| Formula | Space group | Case | Theory | Remark | Result | experiment |
|---|---|---|---|---|---|---|
| monoclinic ZrTiSn$_2$S$_8$ | P2/m, No. 10 | - | PBE+D3(BJ) | - | unit-cell parameter a 6.328 Å; unit cell dimension b 3.585 Å; lattice parameter c 11.30 Å; theoretical density 4.102 g cm⁻³; mean nearest-neighbor separation 2.512 Å; conventional unit-cell parameter β 91.60 ° | - |
| monoclinic Zn$_2$As$_3$I | C2/c, No. 15 | -0.75% uniaxial strain along [010] | PBE | - | unit-cell parameter a 8.103 Å; unit cell dimension b 9.301 Å; lattice parameter c 7.825 Å; theoretical density 5.516 g cm⁻³; mean nearest-neighbor separation 2.533 Å; shortest As nearest-neighbour distance 2.453 Å | - |
| trigonal Mg$_2$SiO$_4$ | P$\bar{3}$m1, No. 164 | +2% uniaxial strain along [0001] | PBEsol | - | unit-cell parameter a 5.920 Å; lattice parameter c 4.886 Å; theoretical density 3.151 g cm⁻³; mean nearest-neighbor separation 1.782 Å; shortest Si nearest-neighbour distance 1.634 Å; longest Si bond length in the first coordination shell 1.666 Å | unstrained Mg2SiO4 (forsterite, Pnma): density = 3.2 g/cm³ (specific gravity) |
| alpha-Ga$_2$O$_3$ | - | at 2 GPa | PBEsol | - | unit-cell parameter a 4.993 Å; lattice parameter c 13.41 Å; theoretical density 6.452 g cm⁻³; mean nearest-neighbor separation 1.926 Å | Ga2O3 (R-3c) at ambient pressure: a = 4.982, c = 13.433 Å (powder); Ga2O3 (alpha, R-3c) at ambient pressure: density = 6.44 g/cm³ |
| orthorhombic Na$_2$TaNbO$_6$ | Amm2, No. 38 | +1.6% uniaxial strain along [010] | PBE | - | unit-cell parameter a 7.882 Å; unit cell dimension b 5.727 Å; lattice parameter c 5.653 Å; theoretical density 5.411 g cm⁻³; mean nearest-neighbor separation 2.035 Å; shortest Ta nearest-neighbour distance 1.932 Å | - |
| AuBr | - | sheet | PBE | - | unit-cell parameter a 6.031 Å; out-of-plane distance between the outermost atoms 3.996 Å | - |
| trigonal TiSnTaS$_6$ | P3m1, No. 156 | -1% biaxial strain in the (0001) plane | r2SCAN+D3(BJ) | - | unit-cell parameter a 3.447 Å; lattice parameter c 17.62 Å; theoretical density 4.943 g cm⁻³; mean nearest-neighbor separation 2.473 Å; shortest S nearest-neighbour distance 2.426 Å; longest S bond length in the first coordination shell 2.515 Å | - |
| hexagonal Hf$_5$CuSn$_3$ | P6$_3$/mcm, No. 193 | - | PBEsol | - | unit-cell parameter a 8.485 Å; lattice parameter c 5.751 Å; theoretical density 12.15 g cm⁻³; mean nearest-neighbor separation 2.785 Å; shortest Sn nearest-neighbour distance 2.905 Å; longest Sn bond length in the first coordination shell 3.586 Å | a = 8.51 Å (X-ray powder diffraction) |
| tetragonal CoCuAl$_2$ | P4/mmm, No. 123 | - | PBEsol | doubtful | unit-cell parameter a 2.855 Å | - |
| tetragonal CrMoO$_6$ | P4/mmm, No. 123 | at 2.5 GPa | PBEsol | doubtful | unit-cell parameter a 3.693 Å; lattice parameter c 7.326 Å; theoretical density 4.053 g cm⁻³; mean nearest-neighbor separation 1.820 Å; ⟨d⟩ from the Cr site to its 6 NNs 1.823 Å | - |
| monoclinic Br$_2$Cl$_3$F$_3$ | Cm, No. 8 | +2.25% biaxial strain in the (001) plane | PBE+D3(BJ) | - | unit-cell parameter a 8.870 Å; lattice parameter c 6.393 Å; theoretical density 2.795 g cm⁻³; mean nearest-neighbor separation 2.089 Å; shortest Br nearest-neighbour distance 1.854 Å; longest Br bond length in the first coordination shell 2.571 Å | - |
| Mo2SSe2Te | Cm | at 4 GPa | PBE+D3(BJ) | - | unit-cell parameter a 25.43 Å; unit cell dimension b 3.253 Å; lattice parameter c 5.629 Å; theoretical density 7.452 g cm⁻³; mean nearest-neighbor separation 2.504 Å; shortest Mo nearest-neighbour distance 2.405 Å | - |